rev-vdW-DF2 predicts that ordered Ge0.5Si0.5C (P-6m2, no. 187) has an average volume per atom of 15.4 A^3/atom.
DFT-PBE predicts that Cu2SiO4 (I41/amd) (+2.4% biaxial strain in the (001) plane) has a DOS near E_F (about ±0.4 eV) of 0.203 states/eV per atom, a spin polarisation near the Fermi level of -8.38 %, a max. atomic spin moment m_s of 0.590 Bohr magnetons and a direction-averaged in-plane stress σ_ip (positive for tension) of 5.691 GPa.
DFT-PBEsol predicts that CoIrSi2 (P21, no. 4) has an average volume per atom of 12.0 A^3/atom.
PET-MAD-S 1.6 (machine-learned potential) predicts that In4Br7 (R-3m, no. 166) has an average volume per atom of 36.0 A^3/atom. As measured, In4Br7 (R-3m) has a volume of 35.09 Å³/atom (diffraction).
DFT-PBEsol gives Al2ScBAs4 (P3m1, no. 156) a computed band gap E_g of 0.23 eV.
SevenNet-l3i5 (machine-learned potential) predicts that SnCe2O6 (P-3m1, no. 164) has a G_VRH of 58.95 GPa, a Hill Young's modulus E_H of 159.5 GPa, an elastic stiffness c11 of 255.2 GPa, an elastic stiffness c12 of 137.5 GPa, an elastic stiffness c13 of 154.1 GPa and an elastic stiffness c33 of 226.2 GPa.
DFT-PBEsol gives HfZrMo4 (F-43m) (at 15 GPa) a DOS near E_F (about ±0.2 eV) of 0.525 states/eV per atom.
DFT-PBEsol gives ThAu (Cmcm) (+3% biaxial strain in the (001) plane) a DOS near E_F (about ±0.2 eV) of 1.043 states/eV per atom, a strain energy per atom of 13.85 meV per atom and a direction-averaged in-plane stress σ_ip (positive for tension) of 2.693 GPa.
DFT-r2SCAN predicts that ZrSiC2 (P3m1, no. 156) (+1.6% biaxial strain in the (0001) plane, other dimensions held) has a reciprocal of the direction-averaged inverse hole effective mass of 1.440 mₑ, a strain energy per atom of 7.825 meV per atom and a direction-averaged in-plane stress σ_ip (positive for tension) of 5.679 GPa.
DFT-PBE gives a sheet of Sn3S4Se2 (remark: doubtful) an electron affinity of 5.02 eV.
DFT-PBE gives HfNbC2 (Fd-3m) a theoretical density of 10.34 g/cc, a ⟨d_NN⟩ of 2.269 Å and an a of 9.122 Å.
DFT-PBEsol predicts that GaInSc2O6 (P-3m1, no. 164) (-1.6% biaxial strain in the (0001) plane) has an average volume per atom of 11.8 A^3/atom.